Calculated properties

inverse trirutile Cr2WO6 | HSE06 | magnetization M: 0.00 μ_B/atom
Li2BaTe2 (#139) | r2SCAN | magnetization M: 0.00 μ_B/atom
chalcopyrite CdSiAs2 (I-42d) | HSE06 | magnetization M: 0.00 μ_B/atom
AgZn2O(BO3) (#14) | r2SCAN+rVV10 | magnetization M: 0.00 μ_B/atom
Ba2Sn(AsO4)2 (#166) | r2SCAN | magnetization M: 0.00 μ_B/atom
LaFeTeO6 (P-31c) | HSE06 | magnetization M: 0.00 μ_B/atom
zinc polonide (#216) | HSE06 | magnetization M: 0.00 μ_B/atom
LiMnI4 (P2/m) | r2SCAN+rVV10 | magnetization M: 0.67 μ_B/atom
CdZnSe2 (#160) | r2SCAN+rVV10 | magnetization M: 0.00 μ_B/atom
GaAlN2 (#156) | HSE06+D3 | magnetization M: 0.00 μ_B/atom
AgIn2PSe2 (I-4m2) | r2SCAN+rVV10 | magnetization M: 0.00 μ_B/atom
NdZnPO (#166) | r2SCAN (remark: 4f moments left out) | magnetization M: 0.00 μ_B/atom; vs experimental value: saturation moment per atom 0.42 μB (trigonal rhombohedral bilayer triangular lattice, single crystal, in a saturating field, magnetization)
CeThSi (#139) | r2SCAN+rVV10 | magnetization M: 0.00 μ_B/atom
MnPt8 (#139) | r2SCAN | magnetization M: 0.62 μ_B/atom
TiWRe2 (#225) | r2SCAN+rVV10 | magnetization M: 0.00 μ_B/atom
AgPtPS2 (#36) | HSE06 | magnetization M: 0.00 μ_B/atom
Pd2Ag2Al (#139) | PBEsol | magnetization M: 0.00 μ_B/atom
NbZn (Fd-3m) | r2SCAN | magnetization M: 0.00 μ_B/atom
La2Fe2P2N (C2/m) | r2SCAN | magnetization M: 0.00 μ_B/atom
Bi12TiO20 (I23) | r2SCAN | magnetization M: 0.00 μ_B/atom
pyrochlore yttrium pyrogermanate (#227) | r2SCAN | magnetization M: 0.00 μ_B/atom
wolframite-type manganese molybdate (#13) | r2SCAN+U | magnetization M: 0.00 μ_B/atom
β-magnesium molybdate | r2SCAN | magnetization M: 0.00 μ_B/atom
Na4Bi2O5 (#2) | HSE06 | magnetization M: 0.00 μ_B/atom
calcium ferrite (#63) | r2SCAN+U | magnetization M: 0.00 μ_B/atom
SrNi3 (#166) | PBEsol | magnetization M: 0.20 μ_B/atom
Nd4As3S (I4/mmm) | r2SCAN+rVV10 (remark: 4f moments left out) | magnetization M: 0.00 μ_B/atom
Sr16Rh8Ta7SbO48 (#87) | r2SCANh | magnetization M: 0.00 μ_B/atom
Hf3Se2 (#139) | rev-vdW-DF2 | magnetization M: 0.00 μ_B/atom
Cd31TiO16Te16 (#5) | r2SCAN (remark: the magnetic order is undecided) | magnetization M: 0.02 μ_B/atom
ThCo2Ni3 (#65) | r2SCAN | magnetization M: 0.57 μ_B/atom
Zn8ZrSn15O40 (#8) | r2SCANh | magnetization M: 0.00 μ_B/atom